Pd$_{3}$NiTi$_{4}$Hf$_{4}$ (Pm, #6) by r2SCAN => mean distance from Ni to its 9 nearest neighbours 2.726 Å, mean distance from Pd to its 9 nearest neighbours 2.793 Å
AlFe$_{2}$Ge (Fm$\bar{3}$m, #225), Co-for-Fe substitution (Co$_{Fe}$), 1 out of 16 by r2SCAN (remark: doubtful: the cells may be in different spin or electronic states, so their differences needn't come from the stated change) => density of states within about 0.4 eV of the Fermi level 0.750 states/eV per atom, spin polarisation near the Fermi level -1.05 %, net spin moment of the cell 0.191 μB, largest spin moment on one atom 1.270 μB
NaRbSe (100) surface (P4/nmm, #129), thickness t = 9.6 Å by MGGAC => electron affinity 1.02 eV
Cd$_{5}$PbS$_{2}$Se$_{4}$ (Cm, #8), neutral Pb self-interstitial (Pb$_{i}$), 36 atoms per supercell, pure elements as reference by PBEsol => defect formation energy 1.62 eV
Bi$_{2}$Pd$_{9}$Pt (P4/mmm, #123), neutral Bi vacancy (V$_{Bi}$), 24 atoms per supercell, pure elements as reference by HSE06 (remark: doubtful: it includes the strain energy of another functional's geometry) => defect formation energy 3.33 eV
Ag$_{8}$V$_{5}$Ti (Amm2, #38) by r2SCAN (remark: doubtful) => energy of formation 0.24 eV per atom
ReUB$_{4}$ (010) surface (Cmmm, #65), thickness t = 13.9 Å by r2SCAN+SOC (remark: doubtful: it includes the strain energy of another functional's geometry) => surface energy 2.80 J/m²
monoclinic Cu$_{2}$SiS$_{3}$, Mo-for-Si substitution (Mo$_{Si}$), 1 out of 6 by HSE06 => computed widest gap near the Fermi level 1.525 eV, computed gap between filled and empty levels 1.525 eV, net spin moment of the cell 2 μB, largest spin moment on one atom 1.283 μB [experiment: undoped Cu2SiS3 (Cc): band gap 2.56 eV (powder)]
Zn$_{3}$LaCa$_{2}$ (P4/mmm, #123) by r2SCAN+SOC (remark: doubtful: it includes the strain energy of another functional's geometry) => energy of formation -0.26 eV per atom
V$_{4}$NbTi (F$\bar{4}$3m, #216), neutral antisite vanadium on the Ti sublattice, 24 atoms per supercell, pure elements as reference by optB88-vdW => defect formation energy 0.27 eV
CoPt3 (P4/mmm), (110) surface, 7.7 Å film by WC (remark: doubtful: it includes the strain energy of another functional's geometry) => surface energy 2.36 J/m²
CuSi$_{2}$P$_{3}$ (Cc, #9), As-for-P substitution (As$_{P}$) (site 2 of 3), 1 out of 18 by r2SCAN => computed widest gap near the Fermi level 0.540 eV, computed gap between filled and empty levels 0.540 eV
Bi$_{4}$SnCd$_{3}$Cu$_{4}$ (P$\bar{4}$3m, #215) by MACE-MPA-0 (machine-learned potential) => transverse speed of sound in a polycrystal 1.268 km/s, elastic Debye temperature 148.0 K
VNb$_{7}$ (I4/mmm, #139), neutral Nb vacancy (Vac$_{Nb}$) (next to 13 Nb and 1 V), in the vanadium-rich limit, using a cell of 32 atoms by HSE06 (remark: doubtful: it includes the strain energy of another functional's geometry) => defect formation energy 2.98 eV
Ga$_{2}$Pd$_{2}$PtRh, (110) thin film, approximately 7 Å thick, indexed in the ordered unit cell, with Sn on the outermost Ga sites by HSE06 => work function 4.61 eV
ZrHfH$_{4}$S$_{4}$ (C2/m, #12) by LDA (remark: doubtful) => hole mass (harmonic mean over directions) 0.341 m_e